Computed values

CoMnPt2O6 (Cmmm)
functional: r2SCAN
enthalpy of formation: -1.02 eV/atom

MnFe2Se4 (I-4)
functional: r2SCAN
enthalpy of formation: -0.50 eV/atom

CsCo2S4 (I4/m)
functional: r2SCAN
enthalpy of formation: -0.56 eV/atom

YCo4B (P6/mmm)
functional: r2SCAN
enthalpy of formation: -0.20 eV/atom

silicon diarsenide (P-42m)
functional: r2SCAN
enthalpy of formation: 0.03 eV/atom
expt.: SiAs2 (Pbam): formation enthalpy = -11.1 kJ/mol (298 K, direct synthesis drop calorimetry)

Tl2AgAlF6 (Fm-3m)
functional: HSE06
enthalpy of formation: -2.48 eV/atom

PTeCl (P6_3mc)
functional: r²SCAN+D4
enthalpy of formation: -0.20 eV/atom

AuI2Br (C2/m)
functional: r²SCAN+rVV10
enthalpy of formation: -0.01 eV/atom